Calculated properties

Ag5H3F2 (C2/m) | rev-vdW-DF2 | cell volume per atom 12 Å³/atom
In2GaSb3 (indium gallium antimonide) (P3m1) | r2SCAN | cell volume per atom 33 Å³/atom
GaAlP2 (gallium aluminum phosphide) (C2/m) | r2SCAN | cell volume per atom 21 Å³/atom
LuScB4 (lutetium scandium boride) (Pmmm) | HSE06 | cell volume per atom 11 Å³/atom
Zn3Ga3SbAs2S3 (Cm) | PBEsol | cell volume per atom 22 Å³/atom
TeSe2 (C2/m), -3% biaxial strain in the (100) plane | r²SCAN+D3(BJ) | cell volume per atom 30 Å³/atom
Mg2Pt5Cu intermetallic (I4/mmm) | PET-OMAD-S (machine-learned potential) | cell volume per atom 15 Å³/atom
YGa2AlAs4 (yttrium gallium aluminum arsenide) (I-42m) | HSE06 | cell volume per atom 26 Å³/atom
HfPt3S3Se5 (Pm) | HSE06+D3(BJ) | cell volume per atom 20 Å³/atom
chalcopyrite CdSnAs2, -0.5% biaxial strain parallel to (100) | PET-OMat-S (machine-learned potential) | cell volume per atom 29 Å³/atom
CaF2-type NiSi2 | CHGNet 0.3.0 (machine-learned potential) | cell volume per atom 13 Å³/atom; vs measured: volume = 13.17 Å³/atom (diffraction)
TaV2MoO6 (tantalum vanadium molybdenum oxide) (R3), pressure: 5 GPa | SevenNet-l3i5 (machine-learned potential) | cell volume per atom 12 Å³/atom
ScInAl2N4 (scandium indium aluminum nitride) (R-3m), -3.6% biaxial strain parallel to (0001) | PBEsol | cell volume per atom 9 Å³/atom
Zn6S3Te2Se (C2) | AM05 | cell volume per atom 23 Å³/atom
TaNb3As4O4 (Cm) | r2SCAN | cell volume per atom 20 Å³/atom
Ag3PO4 (I-42m) | SevenNet-0 (machine-learned potential) | cell volume per atom 15 Å³/atom; vs measured: Ag3PO4 (P-43n): volume = 13.68 Å³/atom (diffraction)
LiSi2Sb3 (Imm2) | SevenNet-l3i5 (machine-learned potential) | cell volume per atom 28 Å³/atom
Be3Hg2ZnS6 (beryllium mercury zinc sulfide) (P3m1), -2.4% biaxial strain parallel to (0001) | PET-OMat-S (machine-learned potential) | cell volume per atom 18 Å³/atom
Hf2N2O (I4/mmm) | PBEsol | cell volume per atom 17 Å³/atom
RbIBr2 (P63/mmc) | LDA | cell volume per atom 49 Å³/atom
Sr2GeO4 (I4/mmm) | PBEsol | cell volume per atom 13 Å³/atom
Si2GeSn (R3m), pressure: 8 GPa | r2SCAN | cell volume per atom 22 Å³/atom
PdPtAu2Cu2In2 (C222) | r2SCAN | cell volume per atom 16 Å³/atom
Cd2Hg2Zn3Te7 (cadmium mercury zinc telluride) (R3m) | HSE06 | cell volume per atom 33 Å³/atom
BaAl2AuZn intermetallic (I4mm) | r²SCAN+rVV10 | cell volume per atom 22 Å³/atom
NaZn4As3 (sodium zinc arsenide) (R-3m) | PET-MAD-S 1.6 (machine-learned potential) | cell volume per atom 20 Å³/atom; vs measured: volume = 20.61 Å³/atom (200 K, diffraction)
Ir2In2B (iridium indium boride) (Immm), pressure: 4.5 GPa | HSE12 | cell volume per atom 15 Å³/atom
PtSSe (Pmn21) | r²SCAN+rVV10 | cell volume per atom 21 Å³/atom
Sr2Sc3InO8 (strontium scandium indium oxide) (Cm), +0.75% biaxial strain parallel to (100) | r²SCAN+SOC | cell volume per atom 13 Å³/atom
Zn2SeTe (R3m) | SevenNet-0 (machine-learned potential) | cell volume per atom 27 Å³/atom
scheelite SrWO4 | r2SCAN | cell volume per atom 15 Å³/atom
SrMg2H6 (strontium magnesium hydride) (P-31m), -2.25% biaxial strain parallel to (11-20) | LDA | cell volume per atom 12 Å³/atom